Calculated properties

formula, space group, theory, result, measured
Ba2SmInSe5, Cmc2_1, vdW-DF-cx, unit cell dimension a 4.289 Å; b lattice parameter 18.716 Å; unit-cell parameter c 13.192 Å, "a = 4.287, b = 18.805, c = 13.25 Å (153 K, diffraction, on the paper's own axes)"
zircon-type dysprosium vanadate, -, DFT-PBE, unit cell dimension a 7.195 Å; unit-cell parameter c 6.306 Å, "a = 7.135, c = 6.288 Å (diffraction)"
Pb4FeSb6S14, P2_1/c, r²SCAN+rVV10, unit cell dimension a 4.045 Å; b lattice parameter 19.165 Å; unit-cell parameter c 15.622 Å; angle β between lattice vectors a and c 91.82 degrees, -
zinc-blende HgSe, F-43m, OFR2, unit cell dimension a 6.141 Å, a = 6.084 Å (cubic)
Ba2HgS5, Pnma, BLYP, unit cell dimension a 12.468 Å; b lattice parameter 9.074 Å; unit-cell parameter c 8.714 Å, "a = 12.19, b = 8.677, c = 8.371 Å (293 K, diffraction, on the paper's own axes)"
hemimorphite (Zn4Si2O7(OH)2·H2O), -, BLYP, unit cell dimension a 8.606 Å; b lattice parameter 10.911 Å; unit-cell parameter c 5.231 Å, "a = 8.37, b = 10.722, c = 5.118 Å (orthorhombic hemimorphite, single crystal, single-crystal X-ray diffraction, on the paper's own axes)"
α-cadmium(II) sulfate, -, LAK, unit cell dimension a 6.648 Å; b lattice parameter 4.719 Å; unit-cell parameter c 4.746 Å, "a = 6.558, b = 4.698, c = 4.719 Å (diffraction, on the paper's own axes)"
Bi2I4O13, P2_12_12_1, B3LYP, unit cell dimension a 6.024 Å; b lattice parameter 12.613 Å; unit-cell parameter c 17.163 Å, "a = 5.683, b = 12.394, c = 16.849 Å (163 K, diffraction, on the paper's own axes)"
inverse spinel NFO, Imma, PBE0, unit cell dimension a 5.914 Å; b lattice parameter 5.892 Å; unit-cell parameter c 8.303 Å, -
L10 PtHg, -, BLYP, unit cell dimension a 3.105 Å; unit-cell parameter c 4.042 Å, "a = 2.971, c = 3.825 Å (diffraction)"
hexagonal pentatitanium trisilicide, -, SCAN, unit cell dimension a 7.442 Å; unit-cell parameter c 5.103 Å, a = 7.448 Å (Mn5Si3 type)
Tl3TaS4, I-43m, vdW-DF2, unit cell dimension a 8.029 Å, a = 7.67 Å (diffraction)
α-K2Hg3Sn2S8, -, BLYP, unit cell dimension a 20.518 Å; b lattice parameter 10.160 Å; unit-cell parameter c 9.517 Å, "a = 19.563, b = 9.853, c = 8.467 Å (293 K, diffraction, on the paper's own axes)"
tellurium tetraiodide, I4_1/amd, OFR2, unit cell dimension a 16.910 Å; unit-cell parameter c 11.772 Å, "a = 16.12, c = 11.2 Å (tetragonal, X-ray diffraction)"
potassium red bronze (KMo3O9), -, DFT-PBEsol, unit cell dimension a 14.776 Å; b lattice parameter 7.666 Å; unit-cell parameter c 6.370 Å; angle β between lattice vectors a and c 92.53 degrees, -
Cd4As2Br3, Pa-3, r²SCAN0, unit cell dimension a 12.728 Å, "a = 12.625 Å (150 K, diffraction)"
D022 tantalum trialuminide, -, r²SCAN-L, unit cell dimension a 3.832 Å; unit-cell parameter c 8.491 Å, a = 3.84 Å (tI8)
CeRu4P12, Im-3, DFT (r2SCAN), unit cell dimension a 8.060 Å, a = 8.038 Å (X-ray diffraction)
Hf2Au, I4/mmm, HSEsol, unit cell dimension a 3.207 Å; unit-cell parameter c 11.648 Å, "a = 3.231, c = 11.606 Å (C11b)"
chalcopyrite cadmium silicon arsenide, -, HSE06+D3, unit cell dimension a 5.839 Å; unit-cell parameter c 10.792 Å, "a = 5.885, c = 10.881 Å (chalcopyrite, 298 K)"
spinel mercury chromium selenide, -, B3LYP, unit cell dimension a 11.005 Å, "a = 10.737 Å (cubic spinel, 300 K, X-ray diffraction)"
K2Zn(CN)4, Fd-3m, r²SCAN+D3, unit cell dimension a 12.433 Å, a = 12.565 Å (spinel)
SmAlO3, Pnma, BEEF-vdW, unit cell dimension a 5.363 Å; b lattice parameter 7.557 Å; unit-cell parameter c 5.333 Å, "a = 5.29, b = 7.474, c = 5.291 Å (diffraction, on the paper's own axes)"
Cr5Ge3, I4/mcm, RPBE, unit cell dimension a 9.523 Å; unit-cell parameter c 4.827 Å, "a = 9.41, c = 4.783 Å (D8_m (W5Si3 type))"